Computed values

crystal & space group & system & functional & remark & result & expt. \\
\hline
Ba4Ag2Ga & R-3m & neutral Ga vacancy, 28-atom cell & r²SCAN & - & D(E) averaged from about 0.4 eV below to about 0.4 eV above EF 0.768 states/eV per atom & - \\
wurtzite-stannite CdCu₂SiS₄ & - & Br_S defect (site 2 of 3), 1 in every 16 substituted & DD-RSH-CAM & - & theoretical maximum gap around the Fermi energy 1.454 eV; theoretical energy separation between the highest filled and lowest empty states 1.187 eV; net spin magnetisation per cell 1 μ_B; maximum local spin moment 0.267 μ_B & undoped CdCu2SiS4 (Pmn21): optical gap 2.52 eV (at an unstated temperature, by diffuse reflectance spectroscopy) \\
Ga₄C₃ (gallium carbide) & C2/m, no. 12 & - & r²SCAN & doubtful: two programs disagree under PBEsol & Im(ñ) at 589 nm 0.126; refractive index at 193 nm 2.674 & - \\
V-Ni compound VNi & P4/nmm, no. 129 & Ni_V⁰ defect, 32-atom supercell, Ni-rich conditions & PET-OMat-S (machine-learned potential) & - & defect formation energy 0.42 eV & - \\
Hf₂VN₃ (hafnium vanadium nitride) & P-3m1, no. 164 & - & GGA-PBEsol & doubtful & ΔHf -1.60 eV per atom & - \\
Mg2FeRh4Ge & P4/mmm & neutral Rh-on-Mg antisite (site 2 of 2), 32-atom cell & r²SCAN & - & D(E) averaged from about 0.4 eV below to about 0.4 eV above EF 0.341 states/eV per atom; spin polarisation of the electronic states near the Fermi level -15.98 %; net spin magnetisation per cell 20.5 μ_B; maximum local spin moment 3.556 μ_B & - \\
Zr₃Hf₂C₂N₃ & Cm, no. 8 & Zr_Hf⁰ defect (next to 6 N), supercell size: 30 atoms, reference: pure elements & PET-OMat-S (machine-learned potential) & - & defect formation energy 0.02 eV & - \\
In₃Bi₂SbTe₉ & Cm, no. 8 & two-dimensional structure, 1 layer thick & r2SCAN+D3(BJ) & - & energy of cleavage 0.31 J/m^2 & - \\